Simulation summary

Formula & Symmetry & System & Theory & Remark & Result & measured \\
\hline
NbHfO₄ & Pmmn, no. 59 & +1.5% biaxial strain in the (001) plane & PBE & doubtful & strain energy per atom 8.449 meV/atom & - \\
hcp gadolinium & P6₃/mmc, no. 194 & - & PBEsol+SOC & - & computed E_g 0.00 eV & band gap 0 eV (α, a metal, no gap) \\
fluorite-type CuAl₂ & - & - & MACE-MPA-0 (machine-learned potential) & - & Voigt–Reuss–Hill shear modulus 52.13 GPa; VRH Young's modulus 133.1 GPa; elastic stiffness constant C11 161.5 GPa; elastic stiffness constant C12 68.29 GPa; elastic stiffness constant C44 56.19 GPa; ν_H 0.277 & CuAl2 (I4/mcm): shear modulus 41.4 GPa (4.2 K, ultrasonic pulse-echo), Poisson's ratio 0.34; CuAl2 (body-centred tetragonal, I4/mcm): Young's modulus 105 GPa \\
W₂SSe₃ & P-6m2, no. 187 & - & LAK & - & computed direct band gap 1.107 eV & - \\
Nb₂Al₂Mg₃BaO₁₂ & I4mm, no. 107 & - & r²SCAN & - & CBM effective mass 0.61 m_0 & - \\
Cd₄S₂SeTe & Cm, no. 8 & - & Stillinger-Weber (force field) & without LO-TO splitting & highest phonon wavenumber at q = 0 (without LO–TO splitting) 360 cm-1 & - \\
HfAsI & P3m1, no. 156 & - & PBE+D3(BJ) & - & elastic stiffness constant C13 8.95 GPa; elastic stiffness constant C33 47.76 GPa; elastic stiffness constant C44 14.95 GPa & - \\
HfTi₂BaO₆ & P4/mmm, no. 123 & - & PET-OMat-S (machine-learned potential) & - & Voigt–Reuss–Hill shear modulus 27.95 GPa; VRH Young's modulus 79.41 GPa; elastic stiffness constant C11 269.7 GPa; elastic stiffness constant C12 139.9 GPa; elastic stiffness constant C13 88.99 GPa; elastic stiffness constant C33 320.1 GPa & - \\
D03 AlCr₃ & Fm-3m, no. 225 & - & WC & doubtful & net spin moment 0.72 μB per atom & - \\
4H-silicon carbide & - & +1% biaxial strain in the (0001) plane & PBEsol & - & static ε_r 10.7 & SiC (4H, P63mc): static permittivity 10 (298 K, undoped) \\
MnPtAgSn & F-43m & - & MACE-MPA-0 (machine-learned potential) & - & mean atomic volume 17.4 Å³/atom & - \\
In4AlP5 & R3m & +2% uniaxial strain along [0001] & r2SCAN+rVV10 & - & CBM effective mass 0.10 m_0 & - \\
ZrHfSr₂O₆ & Pmm2, no. 25 & at 6 GPa & PBEsol & - & maximum first-shell O–neighbour separation r_max 2.090 Å; relative volume variation -3.432 % & - \\
Sr3Ru2O7 & I4/mmm & - & LAK & - & net spin moment 0.34 μB per atom & - \\
strontium selenogallate (SrGa₂Se₄) & Cccm, no. 66 & - & LDA & - & computed E_g 1.87 eV & - \\
Ge3Si3N8 & C2 & - & PBEsol & - & bulk modulus B 228 GPa & - \\
Ni₂FeGe & P4/mmm, no. 123 & - & LDA & not the ground state & average DOS within approximately ±0.2 eV of the Fermi level 0.839 states/eV per atom; average electron speed at the Fermi level 1.873 10⁵ m/s; spin polarization near the Fermi level -70.11 %; maximum local spin moment 2.027 Bohr magnetons & - \\
Hg₂SeTe & P-4m2, no. 115 & +5.4% shear strain between [110] and [001] & PBEsol & without LO-TO splitting & highest phonon wavenumber at q = 0 (without LO–TO splitting) 151 cm-1 & - \\
cobalt(II) chloride (CoCl₂) & C2/m, no. 12 & on the lattice of FeCl2 & PBE+D2 & - & maximum local spin moment 2.474 Bohr magnetons & unstrained CoCl2 (rhombohedral, R-3m): ordered moment 3.1 μB (for Co, neutron diffraction) \\
Pb2HfTiO6 & P4mm & started as P4mm & PBE & - & computed E_g 2.47 eV & - \\
YLa₃O₆ & P3m1, no. 156 & -3% uniaxial strain along [1-100] & MACE-MPA-0 (machine-learned potential) & - & strain energy per atom 1.770 meV/atom; tension-positive uniaxial stress -1.627 GPa & - \\
copper cobalt tin sulfide (Cu₂CoSnS₄) & Fmm2, no. 42 & +3% uniaxial strain along [001] & PBEsol & - & lattice parameter along the a axis 7.455 Å; cell parameter along the b axis 7.481 Å; cell length c 10.80 Å; mass per unit volume 4.773 g/cm^3; average nearest-neighbor distance ⟨d_NN⟩ 2.262 Å; shortest center-to-vertex distance in the Co coordination polyhedron 2.217 Å & unstrained Cu2CoSnS4 (tetragonal, I-42m): density 4.577 g/cm³ (calculated from lattice parameters, X-ray) \\
Mn2NiZnAl4 & Pmmm & -4.5% biaxial strain in the (001) plane & PBE & - & average DOS within approximately ±0.2 eV of the Fermi level 0.422 states/eV per atom; spin polarization near the Fermi level 0.93 %; maximum local spin moment 2.398 Bohr magnetons; strain energy per atom 20.82 meV/atom; average in-plane stress (tensile positive) -5.842 GPa & - \\
CoMo₂S₄ & C2/m, no. 12 & +1.5% biaxial strain in the (001) plane & PBEsol & - & average DOS within approximately ±0.2 eV of the Fermi level 0.545 states/eV per atom; strain energy per atom 4.776 meV/atom; average in-plane stress (tensile positive) 3.501 GPa & - \\
Al₂InScN₄ & Pm, no. 6 & - & GW (G₀W₀@PBE) & - & computed direct band gap 3.309 eV & - \\
MnPBr & Pca2₁, no. 29 & spins ferromagnetic & LDA & doubtful & mean atomic volume 17.9 Å³/atom & - \\
Fe₂AgNaO₃ & P2₁2₁2₁, no. 19 & - & PBE+U & - & mean atomic volume 13.7 Å³/atom & - \\
Nb₃HfN₄ & Imm2, no. 44 & +1% biaxial strain in the (100) plane & r²SCAN & - & lattice parameter along the a axis 2.986 Å; cell parameter along the b axis 11.21 Å; cell length c 5.264 Å; mass per unit volume 9.678 g/cm^3; average nearest-neighbor distance ⟨d_NN⟩ 2.217 Å; shortest center-to-vertex distance in the Hf coordination polyhedron 2.249 Å & - \\
InCoNi & P6₃/mmc, no. 194 & at 8 GPa & MACE-MPA-0 (machine-learned potential) & - & mean atomic volume 13.4 Å³/atom & - \\
α-quartz SiO2 & P3221 & -0.5% biaxial strain in the (0001) plane & non-SCC DFTB (tight binding) & - & mean atomic volume 12.2 Å³/atom & unstrained SiO2 (P3121): volume 12.58 Å³/atom (diffraction) \\
Ga₂In₃Co₁₀Si & Pm, no. 6 & - & PBE & - & maximum local spin moment 1.700 Bohr magnetons & - \\
AlScN₂ & P4/mmm, no. 123 & -1.5% biaxial strain in the (100) plane & PBE & - & mean atomic volume 9.9 Å³/atom & - \\